First-principles data

DFT-r2SCAN predicts that Mg₄Al₆OS₁₂ (No. 217) has a volume of 22.6 Å³ per atom. r2SCAN+rVV10 predicts that Ca6MgRh2 (Immm) has a volume of 29.0 Å³ per atom. DFT-r2SCAN predicts that Ru4ZnSi3 (P4/mmm) has a volume of 12.5 Å³ per atom. DFT-r2SCAN gives MnPd₁₅PS₁₅ (No. 1) a volume of 17.4 Å³ per atom. In experiments on NbRh3 (Pm-3m), the volume is 14.43 Å³/atom (diffraction). DFT-r2SCAN gives NbRh₃ (No. 194) a volume of 14.4 Å³ per atom. DFT-r2SCAN gives Dy₄O₅Se (No. 164) a volume of 15.2 Å³ per atom. DFT-HSE06 gives MgTiN₂ (No. 166) a volume of 9.7 Å³ per atom. When RhSn2 (I4/mcm) is measured, the volume is 19.37 Å³/atom (diffraction). DFT-r2SCAN predicts that RhSn₂ (No. 140) has a volume of 19.7 Å³ per atom. Measurements on Lu2SiO5 (C2/c) find a volume of 12.86 Å³/atom (293 K, diffraction). DFT-r2SCAN predicts that X2-Lu₂SiO₅ has a volume of 12.9 Å³ per atom. r2SCAN+rVV10 predicts that Sn(SO₄)(SeO₄) (No. 147) has a volume of 13.2 Å³ per atom. r2SCAN+rVV10 gives SmTe₂I (No. 63) a volume of 36.4 Å³ per atom. DFT-r2SCAN predicts that Ba₂PdPt (No. 164) has a volume of 30.7 Å³ per atom. r2SCAN+rVV10 gives K₁₀Cu₉Hf₁₀Se₃₀ (No. 38) (spin polarization neglected) a volume of 23.7 Å³ per atom. DFT-r2SCAN gives CaIr₂As₂ (No. 154) a volume of 19.9 Å³ per atom. DFT-r2SCAN gives OsIrSiP₇ (No. 1) a volume of 15.9 Å³ per atom. DFT-r2SCAN predicts that CrSi₆₃ (No. 215) has a volume of 20.2 Å³ per atom.